Computed values

r2SCAN gives Sc31SbO32(O2)16 (Cm) a density of 4.13 g/cm³, an energy above competing phases of 117 meV/atom and a cohesive energy of 6.28 eV/atom. r2SCAN gives TaRu2 (P-3m1, No. 164) a magnetic moment of 0.00 μB/atom. r2SCAN gives sulvanite-type Cu3NbSe4 a density of 5.48 g/cm³, an energy above competing phases of -94 meV/atom and a cohesive energy of 4.14 eV/atom. HSE06 gives Li2W2O7 (P-1, No. 2) a computed least direct gap of 5.17 eV and a computed band gap with spin-orbit coupling of 5.08 eV. In experiments on Li2W2O7 (P-1), the band gap is 4.03 eV (powder, UV-Vis diffuse reflectance). r2SCAN gives Sc2Zr2N3 (C2/m) a surface energy of the lowest termination of the easiest face of 1.43 J/m² and a work function of the lowest termination of the easiest face of 2.90 eV. HSE06 gives NaSCN (Pnma, No. 62) a volume of 19.6 Å³/atom. Experiment gives NaSCN (Pnma) a volume of 19.36 Å³/atom (diffraction). r2SCAN+rVV10 predicts that SnSe2S (P21/m, No. 11) has a magnetic moment of 0.00 μB/atom. r2SCAN gives ZnSnSb2 (I-42d, No. 122) a magnetic moment of 0.00 μB/atom. r2SCAN gives a ThB12(211) slab (Fm-3m, No. 225) a work function of 4.45 eV. r2SCAN+rVV10 predicts that a Na2NbI6(0001) slab (R-3, No. 148) has a surface energy of 0.10 J/m2. r2SCAN gives LiMg14AlO16 (Pmmm, No. 47) a density of 3.57 g/cm³, an energy above competing phases of 19 meV/atom and a cohesive energy of 5.28 eV/atom. r2SCANh gives CoSbS (P213) a computed least direct gap of 1.60 eV, a computed band gap with spin-orbit coupling of 1.35 eV, a density of 7.16 g/cm³ and an energy above competing phases of 168 meV/atom. When CoSbS (P213) is measured, the density is 7.08 g/cm³ (ullmannite type, 298 K, high-pressure modification, X-ray density). When CoSbS (Pbca) is measured, the band gap is 0.69 eV (polycrystal, Arrhenius slope of the intrinsic resistivity above 700 K) and the band gap is 0.69 eV (thermal gap from high-temperature resistivity, Arrhenius fit of resistivity). RPBE gives a ScPtCu2(111) slab (P4/mmm, No. 123) (slab: large) an adsorption energy of CO by RPBE of -0.73 eV. r2SCAN+rVV10 predicts that ZnGaGeAs3 (Cm, No. 8) has a shear modulus of 45 GPa and a Young's modulus of 111 GPa. RPBE predicts that an YMn2Ge2(001) slab (I4/mmm, No. 139) has an adsorption energy of H by RPBE of -0.29 eV, an adsorption energy of S by RPBE of -2.06 eV and an adsorption energy of H less that of S by RPBE of 1.78 eV. r2SCAN gives a SrBiFeTiO6(11-20) slab (R3, No. 146) (remark: with the H2O split) an adsorption energy of H2O on a metal or metalloid ion of -2.25 eV.